formula  symmetry  theory  result  lab value
Cd1 K2 N12  I-4, no. 82  r²SCAN  density 2.30 g/cm³; energy above competing phases 259 meV/atom; cohesive energy 3.87 eV/atom  -
C12 Cl1 I1 Li2  P3, no. 143  r²SCAN  formation energy -0.4 eV/atom  -
Li2 O2 Pb1  Pmn2_1, no. 31  r²SCAN  calculated least direct gap 3.15 eV  -
Ac3 Lu4 O12 Y1  Pm, no. 6  r²SCAN  volume 15 Å³/atom  -
Cs4 F6 Sn1  Cm, no. 8  rVV10  magnetic moment 0.0 μB/atom  -
Cr1 H2 Mn1 O4  Cc, no. 9  r²SCAN+U  magnetic moment 0.1 μB/atom  -
Al1 Cr3 O6  P2, no. 3  r²SCAN+U  largest altermagnetic splitting 0.14 eV; mean altermagnetic splitting 0.024 eV; lead of the best altermagnetic order over the best other 8.0 meV per magnetic atom  -
Ag1 Cr2 Li1 S4  Cm, no. 8  r²SCAN  magnetic moment 0.8 μB/atom  -
Au1 In2  P6_3/mmc, no. 194  PBE  formation energy -0.1 eV/atom  Au1 In2 (Fm-3m): formation enthalpy -18 kcal/mol (298.15 K)
lithium azide  C2/m, no. 12  r²SCAN+rVV10  density 1.95 g/cm³; energy above competing phases 51 meV/atom; cohesive energy 4.22 eV/atom  density 1.83 g/cm³ (monoclinic)
Bi1 Rh1 Te1  Pca2_1, no. 29  r²SCAN  formation energy -0.4 eV/atom  -
Cr1 Mo1 O7 V1  P-1, no. 2  r²SCAN+U  volume 14 Å³/atom  volume 13.93 Å³/atom (293 K, diffraction)
LiNi2AlO6  C2/m  r²SCAN+rVV10  volume 9 Å³/atom  -
Ag2 Ba1 Se4 Ti1  Ama2, no. 40  r²SCAN  volume 28 Å³/atom  -
LiVO2  P63/mmc  HSE06  calculated band gap 1.6 eV  -
lithium calcium silicate  I-42m, no. 121  PBE  volume 11 Å³/atom  volume 10.33 Å³/atom (diffraction)